| Formula | Symmetry | System | Theory | Remark | Result | expt. |
|---|---|---|---|---|---|---|
| In2TlRbI3Cl | Pm | - | mBEEF | - | V/N 45.2 Å^3/atom | - |
| AlYSi | P-62m | (10-10) facet, 6.0 Å film | DFT-PBEsol | - | vacuum work function 3.09 eV | - |
| Pd2Pt3Ba8 | C2/m | - | DFT-HSE06 | - | average DOS within approximately ±0.4 eV of the Fermi level 0.445 states/eV per atom | - |
| Mo2SeS3 | - | nanosheet | sX-LDA | doubtful | IP 6.42 eV | - |
| GaAgSr2 | Amm2 | (010) facet, 9.1 Å film | HISS | - | calculated E_gap 0.00 eV | - |
| ZnCuHf4 | P4/mcc | - | DFT-PBEsol | - | V/N 18.3 Å^3/atom | - |
| InMnLa3S7 | P6_3 | - | DFT-HSE06 | not the ground state; doubtful | calculated E_gap 2.95 eV | - |
| LaYGa2 | P4/mmm | - | DFT-r2SCAN | - | heat of formation -0.66 eV/atom | - |
| Pd6FeCr | P4/mmm | - | DFT-r2SCAN | - | V/N 14.6 Å^3/atom | - |
| Al2In3PSb4 | Cm | - | DFT (LDA) | doubtful: it includes the strain energy of another functional's geometry | heat of formation -0.13 eV/atom | - |
| Sb4SeTe5 | P2/m | - | r2SCAN+D3(BJ) | - | median optical transition energy E_med 1.792 eV | - |
| CaZrAsPO8 | Cm | - | DFT (LDA) | doubtful: it includes the strain energy of another functional's geometry | excess enthalpy over a mechanical mixture of C2/m CaZrP2O8 and C2/m CaZrAs2O8 4.504 meV atom⁻¹ | - |
| K3BAs2 | C2/c | (110) surface, 12.6 Å film | DFT (LDA) | - | IP 3.03 eV | - |
| RuSrSb2 | P4/nmm | (100) facet, 10.9 Å film | PET-OMAD-S (machine-learned potential) | - | γ_surf 0.98 J/m^2 | - |
| V2Ti | I4/mmm | - | r2SCAN+D3(BJ)-ATM | - | average DOS within approximately ±0.2 eV of the Fermi level 1.415 states/eV per atom; mean magnitude of the group velocity on the Fermi surface 2.869 10⁵ m/s | - |
| W3VTa2 | P4/mmm | neutral vanadium on the Ta site, 24-atom cell, from the pure elements | DFT-HSE06 | doubtful: it includes the strain energy of another functional's geometry | E_form 0.28 eV | - |
| SnNi2Sc5 | Fmmm | Co substituting for Ni, 1 in 8 | MS1 | - | average DOS within approximately ±0.4 eV of the Fermi level 1.095 states/eV per atom | - |
| PtTi3 | Pm-3n | Si substituting for Pt, 1 in 8 | DFT-HSE06 | doubtful: it includes the strain energy of another functional's geometry | substitutional energy 0.40 eV | - |
| orthorhombic GeSe | - | - | r2SCAN+rVV10 | - | a-axis length 11.00 angstrom; unit-cell parameter b 3.801 angstrom; c 4.549 angstrom | a = 10.833, b = 3.836, c = 4.395 Å (orthorhombic alpha-GeSe, single crystal, 250.7 K, Pnma setting, single-crystal XRD, on the paper's own axes) |
| AlScGe | C2/m | - | PET-OMAD-S (machine-learned potential) | - | incompressibility 88 GPa | - |
| MgNiIn | Pnma | (010) surface, 4.3 Å film | rev-vdW-DF2 | doubtful: it includes the strain energy of another functional's geometry | γ_surf 0.95 J/m^2 | - |
| Ni3V2 | Cmcm | - | DFT-PBEsol | - | a-axis length 12.64 angstrom; unit-cell parameter b 4.380 angstrom; c 4.084 angstrom; D_calc 8.166 g/cm³; ⟨dNN⟩ 2.445 angstrom; minimum atomic pair distance r_min 2.437 angstrom | - |
| orthorhombic SnPd2 | - | - | DFT-PBEsol | - | a-axis length 5.615 angstrom; unit-cell parameter b 4.333 angstrom; c 8.110 angstrom; D_calc 11.16 g/cm³; ⟨dNN⟩ 2.680 angstrom; mean nearest-neighbour (NN) distance of tin for a coordination number of 10 2.775 angstrom | a = 5.65, b = 4.31, c = 8.12 Å (on the paper's own axes), density 11.08 g/cm³ (paolovite, calculated from cell, X-ray) |
| KCNSe | P2_1/c | (010) facet, 3.7 Å film | DFT-PBEsol | - | γ_surf 0.12 J/m^2 | - |